Computed values

* tetragonal SnP<sub>2</sub> (P-42<sub>1</sub>m), temperature: 900, bands: hse06, carriers: holes, doping: 19: strained cells' stresses (r2SCAN+rVV10) longitudinal elastic constant c<sub>l</sub> (input to AMSET) 77 GPa
* orthorhombic Cd<sub>3</sub>SeS<sub>2</sub> (Fdd2): r2SCAN+rVV10 (remark: without LO-TO splitting) ω<sub>max</sub>(Γ) 294 cm^-1
* rhombohedral Li<sub>3</sub>SnSb<sub>3</sub>Te<sub>7</sub> (R3): hybrid DFT (HSE06) calculated electronic band gap 0.82 eV
* orthorhombic nickel tantalate (Pbcn): r2SCAN+U (remark: without LO-TO splitting) ω<sub>max</sub>(Γ) 877 cm^-1
* rhombohedral MgTi<sub>2</sub>O<sub>4</sub> (R3m), wavelength: 555, thickness: 200: r2SCAN, for the best-conducting or the mean polarisation (remark: above a zero of ε1 at 0.41 eV that is too damped to count) lowest plasmon energy for the most conductive or the average polarisation 1.85 eV
* NaBiSe2 (R-3m): DFT (r2SCAN) incompressibility 38 GPa
* hexagonal zirconium nitride (P6<sub>3</sub>/mmc): phonons alone in r2SCAN, at 300 K electronic mean free path ℓ at T = 300 K calculated with r²SCAN 8.2 nm
* monoclinic Mn<sub>2</sub>Al<sub>3</sub>Ge (P2<sub>1</sub>): DFT (r2SCAN) maximum local moment m<sub>max</sub> 2.92 μB, spontaneous magnetization 0.00 T, magnitude of the spin polarisation P at the Fermi energy 0.00 %, energy advantage of parallel spin alignment over the best alternative arrangement -106.4 meV per magnetic atom
* cubic NdRhTe (F-43m), temperature: 300, mass of: Rh, mass: 192.2: Boltzmann equation in PET-OMat, on a structure that the potential relaxed and DFT didn't, with Rh's mass set to 192.2 proportion of lattice thermal conductivity due to intermode tunnelling at 300 K (Boltzmann transport, ML interatomic potential, modified mass for one element) 4.64 %, relative contribution of four-phonon processes to the scattering of heat-carrying modes at 300 K, from the Boltzmann transport equation with a machine-learned potential and one element's atomic mass modified 11.5 %, κ-weighted median phonon MFP at 300 K with mass substitution on one element (Boltzmann transport, ML force field) 8.8 nm, lattice thermal conductivity along the a axis at 300 K from the Boltzmann transport equation using a machine learning interatomic potential, with the mass of one element altered 1.70 W/(m K), κ<sub>L</sub> along b at 300 K (BTE, MLIP, one element's mass modified) 1.70 W/(m K), c-axis lattice thermal conductivity κ<sub>l</sub> at T = 300 K from Boltzmann transport with a machine-learning force field (MLFF) and a modified mass for one atomic species 1.70 W/(m K)
* monoclinic YAl<sub>3</sub>N<sub>4</sub> (Cm): hybrid DFT (HSE06) calculated E<sub>g</sub> (direct) 4.30 eV, calculated band gap in the presence of spin-orbit coupling 3.72 eV
* tetragonal MoTc<sub>4</sub>Si<sub>3</sub> (I4/mcm): anisotropic Eliashberg theory in PBEsol critical temperature within the anisotropic Migdal–Eliashberg formalism 13.1 K
* cubic Cu<sub>4</sub>Zn<sub>3</sub>Al (Im-3m), spin-orbit: if heavy: phonons alone in r2SCAN, at 300 K ρ<sub>ph</sub>(300 K) 4.74 uOhm cm, electron mean free path λ at 300 K (r2SCAN, with any SOC correction) 20.0 nm
* orthorhombic silicon carbide (Cmc2<sub>1</sub>): DFT (r2SCAN) ΔH<sub>f</sub> -0.27 eV atom⁻¹ [expt.: SiC (phase not stated): formation enthalpy -65.3 kJ/mol, or -0.338 eV/atom (298 K)]
* rhombohedral Ag<sub>6</sub>Cd<sub>3</sub>Sb<sub>4</sub>Se<sub>9</sub>S<sub>3</sub> (R3): DFT (r2SCAN) cell volume per atom 24.8 Å³ per atom
* trigonal Be<sub>7</sub>SnTe<sub>8</sub> (P3m1): DFT (PBEsol) incompressibility 56 GPa
* Cd2SiO4 (Fddd): DFT (r2SCAN) net spin moment 0.00 μB per atom
* trigonal Co<sub>2</sub>Al<sub>4</sub>O<sub>9</sub> (P-3c1), start: HSE06: G0W0@HSE06 lowest direct HSE06+G0W0 bandgap with SOC 4.55 eV, difference between the lowest direct and fundamental band gaps (E<sub>dir</sub> − E<sub>g</sub>) from G₀W₀ on top of HSE06, including SOC 0.02 eV
* GeTe (P213): r2SCAN+rVV10 cell volume per atom 27.3 Å³ per atom [expt.: GeTe (Fm-3m): volume 26.81 Å³/atom (diffraction)]
* tetragonal beryllium hydride (I-42d): DFT (r2SCAN) Debye average elastic wave velocity (v<sub>m</sub>) 6.16 km s⁻¹, maximum speed of sound in any direction 9.05 km s⁻¹, speed of the slowest acoustic mode in its slowest direction 5.22 km s⁻¹, polycrystalline acoustic impedance 6.4 MRayl, Cahill minimum thermal conductivity κ<sub>min</sub> at 300 K 1.80 W/(m K)
* tetragonal Pd<sub>5</sub>Cd<sub>5</sub>Sb(001) slab (I4mm): r2SCAN+rVV10 surface energy 0.47 J/m²
* ScSbSe3 (R3m): HSE06 with spin-orbit coupling where it matters, at 300 K HSE06 electron DOS mass 0.68 mₑ
* cubic Ti<sub>2</sub>OBr<sub>6</sub> (Pa-3): hybrid DFT (HSE06) ΔH<sub>f</sub> -1.67 eV atom⁻¹
* monoclinic Sc<sub>2</sub>AlZr<sub>2</sub>N<sub>5</sub> (C2/m): DFT (r2SCAN) cell volume per atom 11.1 Å³ per atom
* V5Ga2C3 (R-3m): DFT (r2SCAN) net spin moment 0.00 μB per atom